Calculated properties

## InGaAl5As7 (Cm, #8), uniaxial strain ∥ [010]: +2%, transverse dimensions constant
vdW-DF-C09 results
electron effective mass: 0.07 m0

## TaWNb (P3m1)
DFT-r2SCAN results
remark: doubtful: it includes the strain energy of another functional's geometry
E_f: 0.34 eV per atom

## Sr2PNbO6 (P4/mmm)
DFT-PBE results
average DOS within approximately ±0.2 eV of the Fermi level: 0.093 states/eV per atom

## ZnPt (Pm-3m, #221)
MACE-MPA-0 (machine-learned potential) results
volume: 14.6 Å^3/atom
experiment: ZnPt (P4/mmm): volume 14.40 Å³/atom (diffraction)

## AlB2-type HfB2 (P6/mmm, #191)
DFT-PBE results
average DOS within approximately ±0.2 eV of the Fermi level: 0.100 states/eV per atom

## Pb4Al2TaNbO12 (I4/mmm), on the lattice of Ba4Al2TaNbO12
DFT-PBE results
G_VRH: 83.96 GPa
polycrystalline Young's modulus (Hill): 209.4 GPa
elastic stiffness c11: 271.3 GPa
elastic stiffness c12: 76.55 GPa
elastic stiffness c13: 91.22 GPa
elastic stiffness c33: 192.9 GPa

## Co2GeSi (P4/mmm)
DFT-PBE results
average DOS within approximately ±0.2 eV of the Fermi level: 0.533 states/eV per atom
Fermi velocity averaged over the Fermi surface: 3.735 10⁵ m/s
spin polarization around the Fermi energy: -18.08 %
max. atomic spin moment ms: 0.514 μ_B

## La2CuTiO6 (Fm-3m, #225)
MACE-MPA-0 (machine-learned potential) results
remark: without LO-TO splitting
top zone-centre optical mode: 750 cm⁻¹